Computed values

Crystal  Space group  Case  observed  Method  Remark  Result
BP  -  sheet, two layers, parallel, B over a hollow  -  r²SCAN+rVV10  -  binding energy of the two layers 0.256 J/m²
orthorhombic CsAuO  #63  -  -  PBEsol  doubtful  hole mass (harmonic mean over directions) 1.846 m_e
cubic HfCo$_2$  #227  -  volume = 13.68 Å³/atom (diffraction)  vdW-DF2  -  volume 14.3 Å³ per atom
monoclinic InMgSiN$_3$  #9  -  -  PBEsol  -  volume 12.1 Å³ per atom
orthorhombic Pt$_2$GeSi  #31  -  -  WC  -  density of states within about 0.4 eV of the Fermi level 0.266 states/eV per atom
orthorhombic TiMo$_2$RuCN  #44  1/1 SL  -  rev-vdW-DF2  -  density of states within about 0.4 eV of the Fermi level 0.552 states/eV per atom
monoclinic AlIn$_2$GaN$_4$  #6  2/2 SL  -  PBE0@PBE  -  theoretical band gap 2.45 eV
InTe  -  sheet, two layers, turned 180°, Te over In  -  HSE06  -  ionization potential 5.40 eV
monoclinic Si$_3$Ge$_3$Sn$_2$  #7  2/2 SL  -  r²SCAN  -  density 4.555 g/cm³; mean distance to the nearest neighbour 2.456 Å; lattice constant a 6.783 Å; lattice constant b 8.187 Å; lattice constant c 7.084 Å; β of the conventional cell 90.00 °
monoclinic FeCoPd$_2$B$_4$  #6  -  -  vdW-DF-cx  -  density of states within about 0.4 eV of the Fermi level 0.324 states/eV per atom
hexagonal WReSe$_4$  #187  -  -  LDA  -  density of states within about 0.4 eV of the Fermi level 0.468 states/eV per atom
monoclinic NbWGeSi$_3$  #8  -  -  r²SCAN  -  mean distance from Nb to its 10 nearest neighbours 2.697 Å
trigonal VGeSe$_4$  #164  1/1 SL  -  LDA  -  spin polarisation near the Fermi level 13.07 %; largest spin moment on one atom 0.517 μB
bismuth triselenide (Bi$_2$Se$_3$)  -  nanosheet  -  TPSS  -  ionization potential 6.01 eV
InS  -  sheet, two layers, parallel, S over S  -  r²SCAN  -  electron affinity 4.46 eV
In2Ga2P2SbAs  Pmm2  3 + 3 superlattice  -  MACE-MPA-0 (machine-learned potential)  -  energy of formation -0.23 eV per atom
magnesium diiodide (MgI$_2$)  -  nanosheet, 2L, parallel orientation, I eclipsing I  -  HSE06  -  ionization potential 7.00 eV
monoclinic Rh$_2$SiGe  #14  2/2 SL  -  SevenNet-0 (machine-learned potential)  -  energy of formation -0.70 eV per atom
Mn2NiCuSb2  P-4m2  -  -  SCAN  doubtful: it includes the strain energy of another functional's geometry  energy of formation -0.28 eV per atom
orthorhombic HgMgSeTe  #25  -  -  AM05  -  theoretical band gap 0.34 eV
monoclinic Co$_2$PdPtNi$_4$  #10  1/1 SL  -  PBEsol  -  density 11.62 g/cm³; mean distance to the nearest neighbour 2.533 Å; lattice constant a 4.387 Å; lattice constant b 2.578 Å; lattice constant c 8.397 Å; β of the conventional cell 100.4 °
bismuth(III) telluride (Bi$_2$Te$_3$)  -  nanosheet  -  r²SCAN+rVV10  -  ionization potential 5.67 eV
platinum(IV) selenide (PtSe$_2$)  -  nanosheet, 2L, parallel orientation, Se eclipsing Se  -  PET-OMat-S+D3(BJ) (machine-learned potential)  -  binding energy of the two layers 0.320 J/m²
monoclinic SnGeSeS  #6  1/1 SL  -  PBE  -  density 5.156 g/cm³; mean distance to the nearest neighbour 2.677 Å; lattice constant a 7.023 Å; lattice constant b 4.033 Å; lattice constant c 7.258 Å; β of the conventional cell 108.6 °
A-type Y2O3  P-3m1  -  Y2O3 (cubic, Ia-3): formation enthalpy = -455.4 kcal/mol, or -3.95 eV/atom (298 K)  MACE-MPA-0 (machine-learned potential)  -  energy of formation -3.64 eV per atom
HgGeSe$_2$  -  nanosheet, two monolayers stacked with a 180° twist, selenium over hollow sites  -  LDA  -  density of states within about 0.2 eV of the Fermi level 0.193 states/eV per atom
SnBiSbTe$_4$  -  nanosheet  -  WC  -  theoretical smallest direct gap 0.864 eV
orthorhombic TaWSiGe  #25  1/1 SL  -  r²SCAN  -  density of states within about 0.4 eV of the Fermi level 0.439 states/eV per atom
tetragonal Cu$_4$TiS$_4$  #121  -  -  r²SCANh  -  theoretical band gap 2.27 eV
orthorhombic TiVMo  #74  -  -  PET-OMAD-S (machine-learned potential)  -  energy of formation 0.26 eV per atom
rhombohedral CuTaO$_3$  #167  -  -  MACE-MPA-0 (machine-learned potential)  -  bulk modulus 206 GPa
trigonal AgAuNi$_2$Pd$_2$Sn$_2$  #156  2/2 SL  -  PBEsol  -  density of states within about 0.4 eV of the Fermi level 0.489 states/eV per atom